HSE12s predicts that the Zr2BN(001) surface (Cmcm, no. 63) (9.5 Å film) has an electron work function of 3.2 eV.
PBEsol predicts that the Ir2Ti2Ca(100) surface (I4/mmm, no. 139) (6.3 Å film) has a surface energy γ of 1.8 J m⁻².
r2SCAN predicts that a (001)-oriented film of In2IrSr (about 8 Å thick, with Ga for the outermost In) (remark: doubtful) has an electron work function of 3.7 eV.
rev-vdW-DF2 gives the Sn2CaS3(110) surface (I4/mmm, no. 139) (11.4 Å film) a calculated lowest direct band-gap energy E_dir of 1.541 eV.
optPBE-vdW predicts that Ga9Cu2Y3 (C2/m, no. 12) has a D(E) averaged from about 0.4 eV below to about 0.4 eV above EF of 0.347 states/eV per atom.
PET-OMat-S+D3(BJ) (machine-learned potential) predicts that S on the Se site (SSe) (next to 3 Ba, 2 Ca and 1 Sr) in ordered Ba0.5Sr0.25Ca0.25Se (P2/m, no. 10) (1 in 24) has a substitution energy E_sub of -0.3 eV.
LDA predicts that the AlZn3Ca2(010) surface (Cm, no. 8) (6.7 Å film) has a calculated band-gap energy of 0.0 eV.
r²SCAN+D3(BJ) predicts that a 2D slab of TiBr2 (C2/m, no. 12) (2 layers) has an E_vac − E_VBM of 4.5 eV.
HSE06+D3 gives a 2D slab of SnZrS3Se (Pmn21, no. 31) (5 layers) (remark: doubtful) an E_vac − E_VBM of 6.7 eV.
r²SCAN+D4 predicts that GaZnBa (P63/mmc, no. 194) has a D(E) averaged from about 0.4 eV below to about 0.4 eV above EF of 0.788 states/eV per atom.
MGGAC predicts that the neutral C self-interstitial (C_i) in InZr4C2S (P-6m2, no. 187) (32-atom cell) (remark: doubtful: the average over energy may be far from the value at the Fermi level itself, and can even change the other way) has a D(E) averaged from about 0.4 eV below to about 0.4 eV above EF of 0.330 states/eV per atom.
PBEsol predicts that Ta3Ti2Tl3 (Amm2) has an E_f of 0.3 eV/atom.
LDA gives the (010) surface of CaZnAs (C2/m) (4.2 Å film) an electron affinity (EA) of 3.0 eV.
PBEsol+DMFT gives Cu substituting for Ag in AgMnSnSe4 (Imma) (1 in 4) a maximum long-time d-shell magnetic moment in the paramagnetic phase of 3.497 μ_B and a largest instantaneous d-shell magnetic moment of 3.689 μ_B.
SevenNet-0+D3(BJ) (machine-learned potential) predicts that AsO2 (Pnma, no. 62) has a volume per atom of 14 Å³/atom. Experiment gives it a volume of 13.63 Å³/atom (diffraction).
PBEsol gives MgNaRbO2 (C2/c, no. 15) a calculated band-gap energy of 2.7 eV.
r2SCAN gives the neutral Pt vacancy (VPt) (site 2 of 5) in Pt12Mn3Hf (P4/mmm, no. 123) (32-atom cell, from the pure elements) an E_f of 1.9 eV.
GAM predicts that the Ta2Se3(110) surface (P21/m, no. 11) (8.9 Å film) (remark: doubtful: it includes the strain energy of another functional's geometry) has a surface energy γ of 0.8 J m⁻².
r2SCAN gives Ni2PtCo3Fe6 (P4/mmm, no. 123) (remark: doubtful: it includes the strain energy of another functional's geometry) an E_f of -0.1 eV/atom.
r2SCAN gives the (100) surface of Fe3Ir (Pmmn) (8.0 Å film) a calculated band-gap energy of 0.0 eV.
HISS predicts that Mo5NbTi (Fmm2, no. 42) has a calculated band-gap energy of 0.0 eV.
HSE06 gives NiCo3Ti8 (C2/m, no. 12) a calculated band-gap energy of 0.0 eV.
SCAN+rVV10 predicts that the neutral H interstitial (H_i) in ZnMg5 (P4/mmm, no. 123) (54-atom cell) has a D(E) averaged from about 0.4 eV below to about 0.4 eV above EF of 0.380 states/eV per atom.
r2SCAN gives Te on the W site (TeW) in cubic WO3 (1 in 8) an a-axis length of 3.800 angstrom, an average distance from the dopant site to its 6 nearest neighbors of 1.896 angstrom and a relative change in mean atomic volume of -0.578 %.